| crystal | space group | system | theory | result | experiment |
|---|---|---|---|---|---|
| CuS | C2/c, no. 15 | - | PBEsol | mean atomic volume 15.4 Å³ per atom | CuS (P63/mmc): volume 16.82 Å³/atom (55 K, diffraction) |
| C₁₄H₁₆Cl₂N₂O₆ | P1̄, no. 2 | pressurized to 1.5 GPa | DD-RSH-CAM | theoretical minimum direct band gap 4.096 eV | - |